Mg$_{2}$Rh$_{3}$In (Cmmm, No. 65), uniaxial strain ∥ [100]: -1.5% by PET-OMat-S (machine-learned potential) => strain energy per atom 1.904 meV/atom, uniaxial tensile stress (negative in compression) -2.559 GPa
ordered Cd$_{0.5}$Mg$_{0.5}$Te (Pmm2, No. 25) by HISS => calculated minimum direct energy gap 2.650 eV
Zr2ZnAl3 (R-3m) by hybrid DFT (HSE06) => volume per atom 17 A^3/atom
Ir$_{6}$Zn$_{3}$Al$_{2}$Ga (Immm, No. 71), [001]–[010] shear strain: +2.4% by DFT (r2SCAN) => average nearest-neighbor distance ⟨d$_{NN}$⟩ 2.564 Å, minimum distance from Zn to its nearest neighbors 2.558 Å, maximum first-shell bond length around zinc 2.641 Å
NbVFe$_{2}$Sb$_{2}$ (P$\bar{4}$m2, No. 115) by PBEsol+U => volume per atom 16 A^3/atom
paramelaconite (Cu$_{4}$O$_{3}$) by DFT (r2SCAN) => density of states within about 0.4 eV of the Fermi energy 0.172 states/eV per atom, spin polarisation in the vicinity of the Fermi level -7.53 %, maximum site-projected spin moment 0.627 Bohr magnetons; vs expt.: ordered moment 0.46 μB (for Cu, on Cu²⁺, the only magnetic site, by neutron diffraction, on a natural single crystal)
RhNiHg$_{2}$ (P4/mmm, No. 123) by hybrid DFT (HSE06) => wavenumber of the lowest-lying optical phonon at the Brillouin zone centre (negative if imaginary) 51.48 cm-1
Mg$_{2}$YSi$_{2}$ (P4/mmm, No. 123) by hybrid DFT (HSE06) => wavenumber of the lowest-lying optical phonon at the Brillouin zone centre (negative if imaginary) 146.9 cm-1
WSTe (C2/m, No. 12) by rVV10 => formation enthalpy -0.2 eV/atom
RbScC$_{2}$S$_{2}$O$_{4}$ (P$\bar{1}$, No. 2) by mBEEF => average electron effective mass 1.11 m_0
CaAuSb (P6$_{3}$mc, No. 186), uniaxial strain ∥ [1$\bar{1}$00]: -2.4% by DFT (r2SCAN) (remark: doubtful: two programs disagree under PBEsol) => maximum first-shell bond length around gold 3.441 Å
HfZn$_{3}$ (Pm$\bar{3}$m, No. 221) by DFT (PBEsol) (remark: without LO-TO splitting) => ω$_{max}$(Γ) 197 cm-1
CaRhO$_{6}$I (P312, No. 149) by DFT (r2SCAN) => volume per atom 13 A^3/atom
AlGaV$_{2}$O$_{8}$ (Cm, No. 8) by r2SCAN+D3(BJ) (remark: doubtful: it includes the strain energy of another functional's geometry) => formation enthalpy -2.6 eV/atom
La$_{2}$Si$_{2}$O$_{7}$ (C2/m, No. 12), keeping the La$_{2}$Ti$_{2}$O$_{7}$ lattice by r2SCAN+D3(BJ)-ATM (remark: without LO-TO splitting) => ω$_{max}$(Γ) 932 cm-1
Rb3Ag3Sb2 (R-3m) by DFT (r2SCAN) (remark: without LO-TO splitting) => ω$_{max}$(Γ) 197 cm-1